At the DFT (r2SCAN) level, argutite (GeO2) shows a V/N of 9.3 Å³/atom. Experimentally, it has a volume of 9.26 Å³/atom (diffraction).
According to r2SCAN+D3(BJ), monoclinic Te4O4Se3S (Cm, No. 8) has a mh* (harmonic average over directions) of 0.704 m₀, a maximum zone-centre vibrational frequency of the computational cell of 618.6 cm-1 and a ΔE_mix vs. P21/m TeOSe and P21/m TeOS of 1.150 meV/atom.
At the DFT (PBEsol) level, tetragonal ordered AlP0.25As0.75 (P-4m2, No. 115) shows a mh* (harmonic average over directions) of 0.280 m₀, a GH of 40.91 GPa, a Young's modulus E in the Hill approximation of 104.0 GPa, an elastic stiffness c11 of 138.8 GPa and an elastic stiffness c12 of 31.75 GPa.
According to DFT (PBEsol), Ni7Hg (Fm-3m) has a density of states within about 0.2 eV of the Fermi energy of 1.420 states/eV per atom, a degree of spin polarisation around EF of -71.68 % and a largest local magnetic moment (spin contribution) of 0.565 μB.